Al5Cu4Co3 (space group Cmm2), on the lattice of Ir3Cu4Al5 by DFT-PBEsol => near-Fermi-level density of states (DOS, window half-width ≈ 0.4 eV) 0.606 states/eV per atom, spin polarization near the Fermi level -21.82 %, highest spin moment of any atom 1.405 μ_B
In2PAs (space group P3m1), +3% biaxial strain in the (0001) plane by HSEsol => computed bandgap 0.3 eV
AlGa3N3As (space group P3m1) by DFT (LDA) => near-Fermi-level density of states (DOS, window half-width ≈ 0.2 eV) 0.160 states/eV per atom
ReSSe (space group P-1), -1% biaxial strain in the (001) plane by DFT (LDA) => computed bandgap 1.1 eV; vs measured: unstrained ReSSe (alloy, P-1): optical gap 1.39 eV (exciton peak in optical absorption)